Computed values

compound, symmetry, system, method, computed lowest direct band-gap energy E_dir [eV], observed
HfZrO4, Pc, -, PBE, 4.296, -
zinc sulfide (ZnS), P3m1, -, HSE06@PBE, 3.340, "ZnS (β, F-43m): band gap = 3.6 eV (0 K)"
tin diselenide (SnSe2), -, free-standing 2D crystal, HSE06@PBE, 1.742, -
MoWS2Se2, P3m1, -, LAK, 1.577, "MoWS2Se2 (alloy, P63/mmc): optical gap = 1.74 eV (nanostructure, UV-Vis absorbance)"
CdSiCS, P3m1, -, PW91, 0.881, -
K2TaNbO6, Amm2, -, LAK, 2.680, -
boron antimonide (BSb), F-43m, -, HSE06@PBE, 3.286, -
indium(I) chloride (InCl), -, free-standing 2D crystal, HSE06@PBE, 3.534, -
tetragonal zinc phosphide, -, "+2% biaxial strain parallel to (001), zero out-of-plane strain", LDA, 0.221, unstrained Zn3P2 (P42/nmc): band gap = 1.5 eV
hafnium oxide (HfO2), P42/nmc, "+3% biaxial strain parallel to (110), zero out-of-plane strain", HSE06@PBE, 6.456, unstrained HfO2 (phase not stated): smallest direct gap = 5.9 eV
CuPt-ordered GaInAs2, -, +2% (0001) biaxial strain, r2SCAN, 0.210, "unstrained Ga0.5In0.5As (alloy, F-43m): band gap = 0.81 eV"
AlIn3N4, P3m1, -, B3LYP, 1.770, -
AgAuCsCl3, Ama2, +3.6% (001) biaxial strain, PBE0@PBE, 4.294, -
ZnCdS2, P-4m2, +2.25% (001) biaxial strain, PBEsol, 1.385, -
SnSi2O6, C222, -, HSE06, 5.130, -
MoSeTe, P63mc, +0.5% (0001) biaxial strain, GW (G0W0 from PBE), 1.588, -
LiBrF, I4/mmm, -, B3LYP, 2.311, -
PbSrSiGeO6, Pmmm, -1.5% (001) biaxial strain, LAK, 2.414, -
CuNa2Br3, P-3m1, -, GW (G0W0 from PBE), 2.892, -
indium metaphosphate (InP3O9), Cc, "+1.6% biaxial strain parallel to (001), zero out-of-plane strain", PBE+D3(BJ), 4.097, -
ZnCdSeTe, Pm, -2% (001) biaxial strain, PBE, 0.562, -
GaInP2, Cm, at 2 GPa, GW (G0W0 from PBEsol), 1.901, "Ga0.5In0.5P (alloy, F-43m) at ambient pressure: band gap = 1.9 eV (298 K, direct, disordered, lattice-matched to GaAs, spectroscopic ellipsometry)"
AgAlSSe, Cc, -, PBEsol+D3(BJ), 1.544, -
Al3AsSb2, Imm2, "+2.4% biaxial strain parallel to (001), zero out-of-plane strain", HSE06@PBE, 1.685, -